[PBE] tetragonal Tl₂FeGeTe₄ (space group I4̄2m, No. 121), (100)-oriented surface, slab thickness = 8.2 Å: magnetization M = 0.50 μB per atom
[PET-OMat-S (machine-learned potential)] tiemannite (HgSe): mean atomic volume = 30.8 A^3/atom [experiment: volume = 27.98 Å³/atom (diffraction)]
[PET-OMat-S+D3(BJ) (machine-learned potential)] hexagonal ordered InSe₀.₅S₀.₅ (space group P6₃mc, No. 186): mean atomic volume = 27.9 A^3/atom
[PBEsol] orthorhombic Au₂PbP₂ (space group Cmcm, No. 63), neutral vacant P site, cell size N_atoms = 30: average DOS within approximately ±0.4 eV of the Fermi level = 0.308 states/eV per atom
[PBE0] monoclinic MnZnS₂ (space group Cm, No. 8), Al-on-Zn substitution, 1/8 substitution: computed ε(lowest unoccupied) − ε(highest occupied) = 0.000 eV
[LDA] rhombohedral ordered Ga₀.₅Al₀.₅N (space group R3m, No. 160), (112̄0)-oriented surface, slab thickness = 9.4 Å (remark: doubtful: it includes the strain energy of another functional's geometry): E_surf = 2.33 J/m²
[HSEsol] w-BN (space group P6₃mc, No. 186), (112̄0)-oriented surface, slab thickness = 12.8 Å: computed electronic band gap = 5.38 eV [experiment: bulk BN (hexagonal, P63/mmc): band gap = 6.5 eV (approximate)]
[LDA] tetragonal Pt₂Si (space group I4/mmm, No. 139), (100)-oriented surface, slab thickness = 9.8 Å (remark: doubtful: it includes the strain energy of another functional's geometry): E_surf = 1.98 J/m²
[PBE] rhombohedral Si₇C (space group R3, No. 146): average DOS within approximately ±0.4 eV of the Fermi level = 0.151 states/eV per atom
[PBE] LiAg (space group R-3m), (10-10) surface, 5.9 Å film: E_surf = 0.71 J/m²
[PBE] InGaAl2O6 (space group R3), neutral In-on-Al antisite (site 1 of 2), 40-atom cell, from the pure elements: E_f = 4.30 eV
[PBE0@PBE] monoclinic ordered W₀.₅Mo₀.₅Se₂ (space group C2/m, No. 12), isolated sheet, 1-layer: computed electronic band gap = 2.74 eV [experiment: W0.5Mo0.5Se2 (monolayer, P63/mmc): optical gap = 1.57 eV (monolayer, 300 K, photoluminescence)]
[HSE06] tetragonal Ba₂S₃ (space group I4₁md, No. 109), (110)-oriented surface, slab thickness = 8.3 Å: electron affinity = 1.85 eV
[r²SCAN+D3(BJ)] ZrTi3O8 (space group Cmmm), neutral Ti vacancy (site 2 of 2), 24-atom cell: total spin magnetic moment of the cell = 3.976 Bohr magnetons, largest local magnetic moment (spin contribution) = 1.151 Bohr magnetons
[r²SCAN] rhombohedral ordered In₀.₅Ga₀.₅Sb₀.₅As₀.₅ (space group R3m, No. 160), Sn-on-In substitution, 1/7 substitution (remark: doubtful): average DOS within approximately ±0.4 eV of the Fermi level = 0.154 states/eV per atom
[PBEsol] C49 TiSi2 (space group Cmcm): mean atomic volume = 13.9 A^3/atom [experiment: TiSi2 (Fddd): volume = 14.14 Å³/atom (diffraction)]